Simulation summary

compound, space group, case, functional, remark, result, observed
SSeZr, -, "freestanding sheet, +0.5% biaxial strain in its plane", DFT (PBE), doubtful, valence band maximum below the vacuum level 5.84 eV, -
Li2BiNbO6, P4/m, at 8 GPa, r2SCAN meta-GGA, -, V/N 11.4 Å³ per atom, -
AlMo4S8, F-43m, at 4.5 GPa, DFT-LDA, doubtful: the smearing may have much effect on the result, net magnetic moment μ 0.00 μB/atom, -
caustic soda (NaOH), R3m, +2.25% shear strain between [0001] and [11-20], DFT (PBEsol), -, average electron effective mass 0.43 m0, -
CGePbSn, P3m1, -, rev-vdW-DF2, -, E_f 0.83 eV atom⁻¹, -
CdInS4Sb, I-4, on the lattice of CdSbGaS4, DFT (PBEsol), -, mean distance to the closest neighbouring atom 2.495 Å; ⟨d⟩ from the In site to its 4 NNs 2.461 Å, -
O8SnZn6, Fm-3m, -, PBE+U, -, VRH Poisson's ratio 0.309; longitudinal wave velocity of the polycrystalline aggregate 5.821 km s⁻¹; transverse acoustic velocity v_T in polycrystalline form 3.062 km s⁻¹; Debye temperature Θ_D from the average sound velocity 456.6 K, -
AgSbSeTe, P3m1, "+2% biaxial strain in the (0001) plane, other dimensions held", MACE-MPA-0 (machine-learned potential), -, strain energy 7.095 meV atom⁻¹; avg. in-plane stress (+ = tension) 2.031 GPa, -
CdSeSnTe, R3m, on the lattice of SnZnSeTe, DFT (PBEsol), -, electronic density of states near the Fermi level (within about 0.2 eV) 0.251 states/eV per atom; Fermi velocity averaged over the Fermi surface 6.432 10⁵ m/s, -
MgTe3, P-42_1m, -, DFT (PBEsol), -, E_f -0.23 eV atom⁻¹, -
CoNi2Si6, Immm, "-2.4% biaxial strain in the (001) plane, other dimensions held", MACE-MPA-0 (machine-learned potential), -, strain energy 22.48 meV atom⁻¹; avg. in-plane stress (+ = tension) -12.26 GPa, -
ReSTe, R3m, -, optB88-vdW, -, V/N 21.3 Å³ per atom, ReSTe (F-43m): volume = 21.19 Å³/atom (diffraction)
KCr11O17, R3m, -, PBE+U, -, net magnetic moment μ 1.14 μB/atom, -
Zn3S2Te, I-4m2, -1.5% biaxial strain in the (001) plane, SevenNet-0 (machine-learned potential), -, lowest q = 0 optical phonon frequency ν_opt (minus sign if imaginary) 57.20 cm⁻¹, -
Ga2Mg4O7, P6_3/mmc, -, SevenNet-l3i5 (machine-learned potential), -, E_f -2.31 eV atom⁻¹, -
NaGa2, I4/mmm, -, PW91, -, compression modulus 28 GPa, -